Simulation summary

YPS in P21/m, No. 11
functional: r2SCAN
magnetic moment: 0.00 μB/atom

MnVO3 in R-3, No. 148
functional: r2SCAN
calculated lowest direct bandgap: 0.71 eV

Sb2Te3 (antimony(III) telluride) in I4/m, No. 87
functional: r2SCAN+D4
mass density: 6.61 g cm⁻³
formation energy with respect to competing phases: 154 meV per atom
total density of states (TDOS) at EF: 0.52 per eV per atom
experiment: Sb2Te3 (rhombohedral, R-3m): density = 6.5 g/cm³

RbZn2Sb2 in I4/mmm, No. 139
functional: isotropic Eliashberg theory in PBEsol
isotropic Eliashberg Tc: 0.0 K

CuIn2TiO6 in P21/c, No. 14
functional: r2SCAN+U
maximum on-site magnetic moment: 0.59 μ_B
saturation magnetization: 0.00 T
energy by which FM order is favored over the best competing order: -93 meV per magnetic atom

K2TiBrCl5 in I4mm, No. 107
functional: r2SCAN+rVV10
magnetic moment: 0.00 μB/atom

EuSiH2 in Pnma, No. 62
functional: HSE06
calculated energy gap: 0.00 eV

Mn2Ge3O8 in P63/mmc, No. 194
functional: r2SCAN+U+rVV10
maximum on-site magnetic moment: 4.37 μ_B
saturation magnetization: 0.00 T
energy by which FM order is favored over the best competing order: -3 meV per magnetic atom

V2OBr4 in C2/c, No. 15
functional: r2SCAN+U+rVV10
calculated energy gap: 1.29 eV

ThCl2F2 in C2/m
functional: r2SCAN
mass density: 5.44 g cm⁻³
formation energy with respect to competing phases: 5 meV per atom
cohesive energy (E_coh): 5.53 eV atom⁻¹

karrooite (magnesium dititanate)
functional: r2SCAN
elastic shear modulus: 79 GPa
Young's modulus of elasticity: 207 GPa
experiment: Young's modulus = 250 GPa (298 K)

Rb6AlSb3 in P21/m, No. 11
functional: HSE06
calculated lowest direct bandgap: 1.05 eV

Na2AgI4 in P63/mmc, No. 194
functional: r2SCAN
enthalpy of formation: -0.85 eV atom⁻¹

CsNbTe3 in Pnna, No. 52
functional: r2SCAN+rVV10
mean atomic volume: 35.5 Å³/atom

LuHfTaO6 in Pc, No. 7
functional: PBE
mean atomic volume: 12.0 Å³/atom

Mg2Cu2BeSi in Cmcm
functional: r2SCAN
mean atomic volume: 13.4 Å³/atom

AlTeBr in P21/c, No. 14
functional: G0W0 from r2SCAN (with r2SCAN's spin-orbit coupling added)
calculated Eg^dir (G0W0+SOC): 4.31 eV
calculated minimum direct gap minus fundamental gap from G0W0 with spin-orbit coupling: 0.00 eV

Cs2CoVCl6 in P-3m1, No. 164
functional: r2SCAN+U+rVV10
mean atomic volume: 26.4 Å³/atom

orthorhombic chromium mononitride in Pmmn, No. 59
functional: PBE
mass density: 6.26 g cm⁻³
formation energy with respect to competing phases: 39 meV per atom
cohesive energy (E_coh): 5.17 eV atom⁻¹
total density of states (TDOS) at EF: 0.17 per eV per atom
experiment: CrN (NaCl type, Fm-3m): cohesive energy = 5.14 eV per atom; CrN (fcc, Fm-3m): density = 6.14 g/cm³

CuNiO2 in C2/m, No. 12
functional: r2SCAN
maximum on-site magnetic moment: 1.66 μ_B
saturation magnetization: 0.90 T

Mg2BN2H in C2/m, No. 12
functional: r2SCAN
compression modulus: 44 GPa

Lu2Sc2Hf3O12 in P1, No. 1
functional: PBE
mass density: 8.32 g cm⁻³
formation energy with respect to competing phases: 15 meV per atom
cohesive energy (E_coh): 7.35 eV atom⁻¹

(C2H8N)2(Br2)Br2 in Pmna, No. 53
functional: r2SCAN+rVV10
magnetic moment: 0.00 μB/atom

TlTe (thallium monotelluride) in I4/mcm, No. 140
functional: r2SCAN
mean atomic volume: 33.7 Å³/atom
experiment: volume = 32.37 Å³/atom (diffraction)